Calculations on TaPtSe3Te (#8) (-3.6% isotropic strain within the (100) plane) with vdW-DF-cx yield a volume of 22.5 Å³ per atom. With MACE-MPA-0 (machine-learned potential), we obtain for 15R-SiC a volume of 10.6 Å³ per atom. In experiments on SiC (P3m1), the volume is 10.34 Å³/atom (diffraction). With PBEsol, we obtain for GaSc2BP4 (#6) a volume of 16.6 Å³ per atom. Calculations on B3As2N (#36) with r2SCAN yield a volume of 10.7 Å³ per atom. Calculations on C40 TaSi2 (P6422) with MS-PBEl yield a volume of 14.4 Å³ per atom. Measurements on it find a volume of 14.47 Å³/atom (diffraction). Calculations on beta-TeO3 (uniaxial strain ∥ [0001]: +1.5%) with r2SCAN yield a volume of 11.5 Å³ per atom. In experiments on unstrained TeO3 (R-3c), the volume is 11.35 Å³/atom (diffraction). With GFN1-xTB (tight binding), we obtain for ordered Sn0.25Si0.75 (#156) (-0.75% isotropic strain within the (0001) plane) a volume of 23.9 Å³ per atom. With rVV10, we obtain for Hf4SSe5Te2 (Pm) a volume of 26.8 Å³ per atom.